Computed values

formula & symmetry & system & functional & remark & result & measured \\
\hline
ordered GaTe0.5Se0.5 & - & nanosheet & LAK & - & calculated VBM–CBM gap 2.40 eV & - \\
ordered Ge0.2Si0.8C & I-4m2 & - & DFT-PBE & - & cell volume per atom 10.8 Å^3/atom & - \\
ScInGaAlO6 & R3 & - & DFT (LDA) & doubtful: it includes the strain energy of another functional's geometry & formation enthalpy -2.79 eV per atom & - \\
NbSiC2 & Cm & - & DFT-PBE & - & electronic density of states near the Fermi level (within about 0.4 eV) 0.344 states/eV per atom & - \\
PbCdSeTe & R3m & (11-20)-oriented surface, 8.7 Å film & revTPSS & doubtful: it includes the strain energy of another functional's geometry & surface energy 0.26 J/m2 & - \\
LaYNb2O8 & C2 & - & LAK & doubtful: it includes the strain energy of another functional's geometry & formation enthalpy -3.55 eV per atom & - \\
tetragonal ZrO2 & - & neutral missing Zr atom, 24-atom cell & DFT-PBEsol & - & mean outward relaxation of the nearest neighbours around the defect 0.057 Å; largest displacement magnitude among host-lattice atoms 0.278 Å & - \\
In4Ga2TeSe5 & - & nanosheet & PBE+D4 & - & ionisation energy 5.44 eV & - \\
YTe & P63/mmc & - & DFT-PBE & - & formation enthalpy -1.35 eV per atom & - \\
ordered ZnS0.5Se0.5 & R3m & (11-20)-oriented surface, 5.8 Å film & DFT-PBEsol & - & electron affinity (EA) 3.71 eV & - \\
Fe2O3 & R-3c & (0001) surface, 4.4 Å film & DFT-PBE & doubtful & WF 3.95 eV & work function = 5.4 eV (α, single crystal, (0001) face, polished and annealed) \\
TiSn3S4Te4 & R3m & - & DFT (LDA) & - & cell volume per atom 26.6 Å^3/atom & - \\
moncheite (PtTe2) & - & neutral missing Te atom, 27-atom cell & PBE+D3(BJ) & - & mean outward relaxation of the nearest neighbours around the defect 0.108 Å; largest displacement magnitude among host-lattice atoms 0.227 Å & - \\
Sr3GaN3 & P63/m & (0001)-oriented surface, 8.1 Å film & DFT-PBE & - & ionisation energy 3.39 eV & - \\
ScVGe2 & Pmn21 & - & TPSS & doubtful: it includes the strain energy of another functional's geometry & formation enthalpy -0.50 eV per atom & - \\
Ta3Al5 & Pmmm & under +1.2% of biaxial strain in the (010) plane & DFT-PBE & - & lattice parameter along the a axis 3.909 Å; b-axis lattice constant 4.038 Å; unit-cell edge length c 8.397 Å & - \\
graphite (C) & P63/mmc & - & r²SCAN+rVV10 & - & cell volume per atom 8.7 Å^3/atom & volume = 8.82 Å³/atom (diffraction) \\
TiSn2S3Se3 & P3m1 & Sb-for-Sn substitution (site 2 of 2), 1 in 8 & DFT-HSE06 & doubtful & total spin moment m_s of the cell 0.500 Bohr magnetons; maximum site-projected spin moment 0.073 Bohr magnetons & - \\
B2 CoAl & - & (110)-oriented surface, 6.0 Å film & DFT-PBE & - & WF 4.80 eV & - \\
AlBNP & P-6m2 & Pb substituting for Al, 1 in 9 & PBE+D3(BJ) & - & calculated HOMO-LUMO gap 0.000 eV & - \\
CuPt-ordered In0.5Al0.5P & R3m & - & HSE06@PBE & - & calculated largest spacing between adjacent energy levels near the Fermi level 2.039 eV; calculated HOMO-LUMO gap 2.039 eV & In0.5Al0.5P (alloy, F-43m): smallest direct gap = 2.61 eV (film, 6e+17 carriers per cm³, p-type cladding layer in laser structure, photoreflectance) \\
PbSbAsO6 & P312 & - & DFT-PBEsol & - & electron effective mass 0.37 m0 & - \\
Au3In & I4/mmm & (100)-oriented surface, 8.3 Å film & DFT-PBEsol & - & average nearest-neighbor distance 2.862 Å; film thickness measured between the outermost atomic centers 6.556 Å; minimum interatomic distance 2.810 Å & - \\
GeBi2Te4 & - & neutral missing Bi atom (site 1 of 2) in a sheet, under +1% of biaxial strain in its plane, 28-atom cell & DFT-PBEsol & doubtful & WF 5.37 eV & - \\
CsAlH4 & Pnma & Ge substituting for Al, 1 in 4 & DFT-PBE & doubtful & substitution energy E_sub 2.04 eV & - \\
HfRuB & P-62m & - & DFT (LDA) & - & cell volume per atom 12.5 Å^3/atom & - \\
TiSeTe & P3m1 & sheet, 1 layer & PBE+D3(BJ) & doubtful & WF 4.76 eV & - \\
InBPAs & P3m1 & - & PET-MAD-S 1.6 (machine-learned potential) & - & cell volume per atom 19.3 Å^3/atom & - \\
SnGeSiN4 & P21/m & (010) surface, 4.7 Å film & SevenNet-l3i5 (machine-learned potential) & - & surface energy 1.79 J/m2 & - \\
Si-II & - & (001)-oriented surface, 5.3 Å film & DFT (LDA) & - & WF 4.17 eV & Si (Fd-3m): work function = 4.85 eV (single crystal, (001) face, 2x1 reconstructed clean surface) \\
MgYTl & P-62m & - & DFT-PBE & - & calculated VBM–CBM gap 0.00 eV & - \\
2H-GaAs & - & (10-10)-oriented surface, 7.0 Å film & HSE06@PBE & - & electron affinity (EA) 3.70 eV & GaAs (F-43m): electron affinity = 4.07 eV (300 K) \\